| Crystal | Symmetry | Case | Method | Remark | Result | experiment |
|---|---|---|---|---|---|---|
| ScGaAlN3 | I4mm | -1.6% uniaxial strain along [001] | DFT-HSE06 | - | calculated lowest direct bandgap 1.972 eV | - |
| HgSnSeTe | P3m1 | - | PET-OMat-S (machine-learned potential) | - | elastic modulus C44 8.03 GPa; Hill-averaged Poisson ratio 0.402; longitudinal wave velocity of the polycrystalline aggregate 2.338 km s⁻¹; vt (polycrystal) 0.949 km s⁻¹; θD^el 96.93 K | - |
| D03 Fe3Ge | - | -1.2% uniaxial strain along [111] | DFT-PBEsol | - | volume per atom 11.1 Å^3/atom | unstrained Fe3Ge (P63/mmc): volume 12.21 Å³/atom (diffraction) |
| PbLa2TiO6 | P2_1/c | - | SevenNet-l3i5 (machine-learned potential) | without LO-TO splitting | highest phonon wavenumber at q = 0 (without LO–TO splitting) 602 cm⁻¹ | - |
| Y6C2NO3 | C2/m | - | DFT-r2SCAN | - | minimum first-shell distance around O 2.487 angstrom; maximum first-shell O–neighbour separation r_max 2.493 angstrom | - |
| Na2SrSnCl6 | R3 | - | B3LYP+SOC | - | elastic modulus C33 27.61 GPa; elastic modulus C44 10.59 GPa; Hill-averaged Poisson ratio 0.316; longitudinal wave velocity of the polycrystalline aggregate 3.526 km s⁻¹; vt (polycrystal) 1.828 km s⁻¹; θD^el 196.3 K | - |
| TaIrCoAl | R3m | - | DFT-HSE06 | - | volume per atom 14.4 Å^3/atom | - |
| SrLaPS | R3m | - | HISS+SOC | - | calculated lowest direct bandgap 2.034 eV | - |
| Zr2CSi | P6_3/mmc | - | DFT-r2SCAN | - | E_form -0.87 eV atom⁻¹ | - |
| InMnP | P4/nmm | - | DFT-r2SCAN | - | E_form 0.00 eV atom⁻¹ | - |
| LiCaRuGa3 | R3m | -1.5% biaxial strain in the (0001) plane | r2SCAN+SOC | - | calculated E_gap 0.00 eV | - |
| Hf2Sn | I4/mmm | on the lattice of Ti2Sn | DFT-PBEsol | - | electronic density of states near the Fermi level (within about 0.2 eV) 0.518 states/eV per atom; mean Fermi speed 3.393 10⁵ m/s; ħω_p (directional average) 3.100 eV; intraband plasma energy for polarisation parallel to the basal plane 2.833 eV; Drude plasma energy ħω_p along the c axis 3.576 eV; (ρλ)_avg over directions 24.55 10⁻¹⁶ Ω m² | - |